{"formula": "BiSn4PTe4(201) surface", "sg": "Cm, monoclinic", "xc": "r2SCAN meta-GGA", "surface energy [J/m^2]": 0.22}
{"formula": "Al2Ge7Se", "sg": "I-4m2, tetragonal", "xc": "HSE06 hybrid DFT", "calculated minimum direct band gap [eV]": 0.39}
{"formula": "NaSnAs (sodium tin arsenide)", "sg": "R3m, rhombohedral", "xc": "HSE06+D3", "formation energy from the elements [eV atom⁻¹]": -0.35}
{"formula": "Sm2Ge2O7", "sg": "Fd-3m", "xc": "r2SCAN meta-GGA", "remark": "4f moments left out", "magnetic moment per atom [Bohr magnetons per atom]": 0.00}
{"formula": "NaInSb2 (sodium indium antimonide)", "sg": "P-421m, tetragonal", "case": "temperature: 600, bands: hse06, carriers: holes, doping: 19", "xc": "phonons at Γ and the response to a field (r2SCAN+rVV10)", "relative permittivity ε_r (static, AMSET input)": 17.8, "ħω_po [meV]": 15}
{"formula": "Ti3Se4", "sg": "P63/m", "xc": "r2SCAN+D4", "volume per atom [Å3/atom]": 21.4}
{"formula": "NiO2 (nickel oxide)", "sg": "Fd-3m, cubic", "case": "(111) facet, no spin", "xc": "r2SCAN+U", "remark": "may be polar", "surface energy [J/m^2]": 2.19}
{"formula": "Pb6ZrTe8 (lead zirconium telluride)", "sg": "Fm-3m, cubic", "xc": "HSE06 hybrid DFT", "calculated E_g [eV]": 1.44}
{"formula": "pyrite-type SnO2", "sg": "Pa-3, cubic", "lab value": "SnO2 (rutile, P42/mnm): formation enthalpy -580 kJ/mol", "xc": "HSE06 hybrid DFT", "formation energy from the elements [eV atom⁻¹]": -1.57}
{"formula": "LiMoOBrF4", "sg": "P1, triclinic", "xc": "rev-vdW-DF2", "formation energy from the elements [eV atom⁻¹]": -2.32}
{"formula": "Ti2SiN", "sg": "P63/mmc", "case": "spin-orbit: if heavy", "xc": "r2SCAN meta-GGA", "ρ_el-ph (T = 300 K, lowest-resistivity direction) [uOhm cm]": 9.59, "resistivity anisotropy ρ_max/ρ_min": 4.52, "phonon-limited resistivity at 77 K from the Ziman formula (r2SCAN, including any spin-orbit correction) [uOhm cm]": 1.14, "phonon-limited TCR at 300 K (r2SCAN, including any SOC correction) [% per K]": 0.434, "electron Drude lifetime τ_D at T = 300 K from r2SCAN, with spin–orbit correction if any [fs]": 15.5, "Drude plasma frequency from r2SCAN, SOC-corrected where applicable [eV]": 4.94}
{"formula": "AlHf6O9N3", "sg": "R3, rhombohedral", "xc": "HSE06 hybrid DFT", "calculated E_g [eV]": 4.49}
{"formula": "CsTl4InAl4Ge5O20", "sg": "P-4, tetragonal", "xc": "HSE06, of the electrons alone, at long wavelengths", "refraction index": 1.652, "n_max − n_min": 0.036}
{"formula": "schafarzikite-type ZnSb2O4(110) surface", "xc": "r2SCAN+rVV10", "E_vac − E_VBM [eV]": 6.43}
{"formula": "Ba12PdAu6 intermetallic", "sg": "R-3, rhombohedral", "xc": "r2SCAN meta-GGA", "electrical resistivity due to phonon scattering at 300 K in the direction of highest conductivity, calculated with r²SCAN [uOhm cm]": 150.59}
{"formula": "Cu5Al9TiS20 (copper aluminum titanium sulfide)", "sg": "Cm, monoclinic", "case": "(111) facet", "xc": "r2SCAN meta-GGA", "surface energy [J/m^2]": 0.59}
{"formula": "MgTiAs2O8(100) surface", "sg": "Cmm2, orthorhombic", "xc": "r2SCAN meta-GGA", "surface energy [J/m^2]": 0.58}
{"formula": "MgCoCr4O8", "sg": "F-43m", "case": "temperature: 300", "xc": "Boltzmann equation in r2SCAN+U", "mean fractional linewidth ⟨Γ/ω⟩ at T = 300 K from the r2SCAN+U phonon Boltzmann equation [%]": 0.40, "κ_C/(κ_P + κ_C) at T = 300 K (r2SCAN+U phonon BTE) [%]": 1.00}
{"formula": "HBO2", "sg": "Cc, monoclinic", "xc": "r2SCAN meta-GGA", "hydrostatic charge constant (d_h) [pC/N]": 13.0, "maximum shear-mode piezoelectric charge coefficient [pC/N]": 19.7, "highest piezoelectric coupling k² for thickness-shear vibration [%]": 24.6, "clamped piezoelectric film sensing FoM [GV/m]": 19.5}
{"formula": "BaCd2P2", "sg": "P-3m1", "xc": "r2SCAN meta-GGA", "formation energy from the elements [eV atom⁻¹]": -0.76}
{"formula": "In4Te2S", "sg": "Pnnm, orthorhombic", "xc": "r2SCAN+rVV10", "bulk modulus B [GPa]": 32}
{"formula": "MgPdO3 (magnesium palladium oxide)", "sg": "R-3, rhombohedral", "xc": "G0W0 from r2SCAN, with spin-orbit coupling where it matters, at 300 K", "G0W0 electron density-of-states effective mass [m0]": 6.85}
{"formula": "Cu3BeTe4", "sg": "I-42m", "xc": "r2SCAN+rVV10", "bulk modulus B [GPa]": 64}
{"formula": "Sc2O3 (scandium oxide)", "sg": "R-3c, rhombohedral", "case": "temperature: 300", "lab value": "Sc2O3 (Ia-3): thermal conductivity 16.5 W/(m K) (295 K)", "xc": "r2SCAN meta-GGA", "c-axis lattice thermal conductivity at 300 K from the Boltzmann transport equation with r2SCAN [W/m-K]": 15.73}
{"formula": "AlB2-type TaB2", "lab value": "formation enthalpy -209.3 kJ/mol, or -0.7231 eV/atom (298 K)", "xc": "r2SCAN meta-GGA", "formation energy from the elements [eV atom⁻¹]": -0.68}
{"formula": "GdTaRu2 intermetallic", "sg": "Fm-3m, cubic", "xc": "r2SCAN meta-GGA", "mass density [g/cm3]": 12.85, "E_compound − E_competing phases [meV atom⁻¹]": 122, "cohesive energy [eV atom⁻¹]": 6.41, "density of states at the Fermi level [per eV per atom]": 0.21}
{"formula": "YbIr4Ge2P10", "sg": "C2/m", "xc": "HSE06 hybrid DFT", "calculated E_g [eV]": 0.10}
{"formula": "CuPdPt2O7 (copper palladium platinum oxide)", "sg": "Cmmm, orthorhombic", "xc": "r2SCAN+U", "largest atom-resolved magnetic moment [μ_B]": 0.63, "volume magnetization μ_0M [T]": 0.00, "energy of the lowest non-ferromagnetic order relative to the ferromagnetic state [meV per magnetic atom]": -16}
{"formula": "layered perovskite Ca2Nb2O7", "sg": "P21, monoclinic", "lab value": "Ca2Nb2O7 (phase not stated): band gap 4.3 eV (powder)", "xc": "HSE06 hybrid DFT", "calculated E_g [eV]": 4.70}
{"formula": "W3B2C2(10-12) surface", "sg": "P63/mmc, hexagonal", "xc": "r2SCAN meta-GGA", "work function [eV]": 4.58}
{"formula": "Na2BaS4 (sodium barium sulfide)", "sg": "I4/mcm, tetragonal", "xc": "r2SCAN+rVV10 with independent particles and HSE06's gap, where absorption reaches 1 per μm", "remark": "by direct transitions alone, 0.53 eV above the indirect gap", "threshold energy hν for an absorption coefficient of 1 per micron [eV]": 3.04}
{"formula": "Ba2AuAs (barium gold arsenide)", "sg": "Fm-3m, cubic", "xc": "HSE06 hybrid DFT", "calculated E_g [eV]": 0.92}